DFT results

cubic Sr<sub>3</sub>SnSe<sub>4</sub> [#221] by PBEsol => volume 29.0 Å³/atom
cubic CaCl<sub>2</sub> (calcium dichloride) [#225] by PET-MAD-S 1.6 (machine-learned potential) => energy of formation -2.71 eV/atom; vs experiment: CaCl2 (Pnnm): formation enthalpy -795 kJ/mol (standard enthalpy, from Born-Haber cycle data)
tetragonal Mg<sub>3</sub>Zn<sub>2</sub>Se<sub>5</sub> [#119] by PBEsol (remark: without LO-TO splitting) => top optical phonon 339 cm-1
orthorhombic HfSnO<sub>4</sub> [#65], under biaxial strain of -2.25% in the (100) plane by BEEF-vdW => energy relative to the unstrained cell 21.81 meV/atom, mean in-plane stress, positive in tension -12.43 GPa
tetragonal ScZrN<sub>2</sub> [#123] by r2SCAN => volume 11.7 Å³/atom
hexagonal KIF<sub>2</sub> [#194], under biaxial strain of +1.5% in the (10-10) plane by HSE06 => volume 27.2 Å³/atom
cubic MgHfPtZn [#216], at a pressure of 5 GPa by PBEsol => lowest optical phonon at the zone centre (negative if imaginary) 107.8 cm⁻¹
tetragonal Ba<sub>3</sub>SiO<sub>5</sub> (tribarium silicate) [#140] by SevenNet-0+D3(BJ) (machine-learned potential) => volume 16.9 Å³/atom; vs experiment: volume 16.62 Å³/atom (diffraction)